DFT results

According to GW (G0W0 from r²SCAN), a (10-10) film of CsBr (about 13 Å thick) (remark: doubtful) has a calculated direct band gap of 6.365 eV.
At the hybrid DFT (HSE06) level, the (010) Pb₅Se₄Te surface (Immm) (9.3 Å film) shows a calculated direct band gap of 1.237 eV.
At the DFT (r2SCAN) level, the (100) surface of Cs2RuO2Cl4 (I4/mmm) (3.6 Å film) shows a calculated direct band gap of 1.751 eV.
At the hybrid DFT (HSE06) level, the (112̄0) TiMo₂SiC₄ surface (P3m1) (8.3 Å film) shows a calculated direct band gap of 0.390 eV.
At the hybrid DFT (HSE06) level, the (100) surface of InGa4Sb5 (Imm2) (6.6 Å film) shows a calculated direct band gap of 0.775 eV.
At the HSE12+SOC level, MgOsO₄ (Cmmm) shows a calculated direct band gap of 2.329 eV.
According to GW (G0W0 from PBEsol), the (010) MgF₂ surface (Pbcn) (5.6 Å film) (remark: doubtful) has a calculated direct band gap of 11.36 eV. Experiment gives bulk MgF2 (P42/mnm) a band gap of 12.4 eV (reflectance).
According to DFT (r2SCAN), MgSn3O4 (I4mm) has a calculated direct band gap of 1.919 eV.